DFT results

Compound & Space group & System & Theory & Remark & Result & observed \\
\hline
NbSiAs & P4/nmm & -2.4% biaxial strain in the (001) plane & DFT-LDA & - & calculated band gap 0.0 eV & unstrained NbSiAs (P4/nmm): band gap = 0 eV (a metal, no gap) \\
ScAl2GaN4 & R-3m & - & DFT (PBEsol) & - & shear modulus (Hill average) 168.6 GPa; Young's modulus (Hill average) 409.3 GPa; elastic constant C11 500.6 GPa; elastic constant C12 126.8 GPa; elastic constant C13 86.04 GPa & - \\
B2 LuAu & - & - & CHGNet 0.3.0 (machine-learned potential) & without LO-TO splitting & highest zone-center phonon frequency 46 cm⁻¹ & - \\
Pt & - & - & rev-vdW-DF2 & - & density of states within about 0.2 eV of the Fermi level 1.851 states/eV per atom; mean Fermi velocity 4.125 10⁵ m/s; Drude plasma energy (mean over directions) 8.655 eV; resistivity times mean free path, ρλ (mean over directions) 3.527 10⁻¹⁶ Ω m² & plasma energy = 5.1 eV \\
wurtzite ZnO & P63mc & +0.75% biaxial strain in the (0001) plane & DFT-LDA & - & mean electron effective mass 0.17 electron masses & unstrained ZnO (hexagonal (C6v), P63mc): electron mass = 0.28 m_e (single crystal) \\
AlBAs2 & R3m & -0.75% biaxial strain in the (0001) plane & DFT (PBE) & - & energy relative to the unstrained cell 1.251 meV/atom; mean in-plane stress, positive in tension -1.395 GPa & - \\
GaSb & - & at 2 GPa & PET-OMAD-S (machine-learned potential) & - & shear modulus (Hill average) 26.17 GPa; Young's modulus (Hill average) 68.16 GPa; elastic constant C11 79.55 GPa; elastic constant C12 46.24 GPa; elastic constant C44 35.45 GPa; Poisson's ratio (Hill average) 0.302 & GaSb (F-43m) at ambient pressure: shear modulus = 34.2 GPa (isotropic average of measured elastic constants); GaSb (ZnS type, F-43m) at ambient pressure: C44 = 43.2 GPa (single crystal, adiabatic); GaSb (cubic, F-43m) at ambient pressure: C11 = 88.5 GPa (298 K), C12 = 40.4 GPa (298 K); GaSb (sphalerite, F-43m) at ambient pressure: Young's modulus = 76 GPa, Poisson's ratio = 0.3 \\
K4HBr3 & Pm-3m & - & DFT (PBEsol) & doubtful: the cell and its end members may not have kept one structure & energy of mixing from KBr and KH in the Fm-3m structure 38.19 meV/atom & - \\
TiSiC2 & P-4m2 & - & DFT (PBEsol) & doubtful & lattice thermal conductivity along the c axis at 300 K 48.56 W/(m K) & - \\
rock salt LiCl & Fm-3m & +3.6% biaxial strain in the (001) plane & DFT (PBE) & - & mean electron effective mass 0.47 electron masses & - \\
B2 MgAg & Pm-3m & +3% biaxial strain in the (001) plane & DFT (PBEsol) & doubtful: the k-mesh, or the interpolation on it, may be too coarse & density 6.035 g/cm³; mean distance to the nearest neighbour 2.872 Å; shortest distance from Mg to its first shell of neighbours 2.872 Å; longest distance from Mg to its first shell of neighbours 2.872 Å; strain normal to the (001) plane -3.231 % & unstrained MgAg (beta', Pm-3m): density = 6.033 g/cm³ (single crystal, 300 K) \\
delafossite CuAlO2 & R-3m & +1.5% uniaxial strain along [11-20], other dimensions held & rigid-ion Morse (force field) & - & energy relative to the unstrained cell 1.904 meV/atom; uniaxial stress, positive in tension 4.059 GPa & - \\
GaAlSb2 & P-4m2 & +2.4% biaxial strain in the (001) plane & PBEsol+D3(BJ) & - & calculated smallest direct gap 0.279 eV & - \\
CdZnTe2 & R3m & - & HSE06@PBE & - & calculated band gap 1.5 eV & - \\
cubic Laves phase SrRh2 & - & - & DFT (PBE) & - & density of states within about 0.2 eV of the Fermi level 1.185 states/eV per atom & - \\
CuAgO & Cmme & - & DFT (PBEsol) & - & volume 15 Å³ per atom & - \\
BiScInN3 & I4mm & - & PW91 & doubtful: it includes the strain energy of another functional's geometry & formation energy -0.4 eV per atom & - \\
SrCd & Pm-3m & - & DFT (PBEsol) & - & density of states within about 0.2 eV of the Fermi level 0.684 states/eV per atom; mean Fermi velocity 5.798 10⁵ m/s & - \\
TiSi2C3 & P3m1 & -0.75% biaxial strain in the (0001) plane & DFT (PBEsol) & - & volume 11 Å³ per atom & - \\
rutile-type SiO2 & - & at 8 GPa & DFT (PBEsol) & - & hole mass (harmonic mean over directions) 1.197 m_e; shear modulus (Hill average) 220.1 GPa; Young's modulus (Hill average) 540.6 GPa; elastic constant C11 465.2 GPa; elastic constant C12 253.5 GPa & SiO2 (P42/mnm) at ambient pressure: Young's modulus = 536.2 GPa (single crystal, Hill average of measured single-crystal constants); SiO2 (stishovite (rutile structure), P42/mnm) at ambient pressure: C11 = 453 GPa (298 K), C12 = 211 GPa (298 K); SiO2 (stishovite, P42/mnm) at ambient pressure: shear modulus = 220 GPa \\
YB6 & Pm-3m & +1.5% biaxial strain in the (001) plane & r2SCAN meta-GGA & - & volume 10 Å³ per atom & - \\
B2 TiRu & Pm-3m & - & DFT (PBEsol) & - & lattice constant a 3.046 Å; density 8.749 g/cm³; mean distance to the nearest neighbour 2.638 Å & a = 3.067 Å (diffraction) \\
AgMgPdSn & F-43m & - & DFT (PBEsol) & - & formation energy -0.4 eV per atom & - \\
ZnSe & - & -1.6% uniaxial strain along [001] & DFT (PBE) & - & calculated smallest direct gap 1.195 eV & unstrained ZnSe (F-43m): band gap = 2.7 eV (bulk) \\
Ni3Sc2S2 & R-3m & - & DFT-LDA & - & density of states within about 0.2 eV of the Fermi level 0.451 states/eV per atom & - \\
SrS & Fm-3m & on the lattice of BaS & LDA (VWN) & - & calculated band gap 2.5 eV & unstrained SrS (rock salt, Fm-3m): band gap = 4.3 eV (indirect) \\
Na4Cl3F & Pm-3m & - & DFT (PBEsol) & - & calculated band gap 5.0 eV & - \\
rock salt RbF & - & - & rSCAN & - & volume 22 Å³ per atom & volume = 22.43 Å³/atom (diffraction) \\
LiPt & P-6m2 & - & DFT (PBEsol) & - & volume 13 Å³ per atom & volume = 13.62 Å³/atom (diffraction) \\
B2 HfRu & Pm-3m & - & DFT (PBE) & without LO-TO splitting & highest zone-center phonon frequency 162 cm⁻¹ & - \\
Na4HCl3 & Pm-3m & - & DFT (PBE) & - & bulk modulus 23 GPa & - \\
B4AsN3 & P-43m & - & GW (G0W0@PBE) & - & calculated band gap 1.7 eV & - \\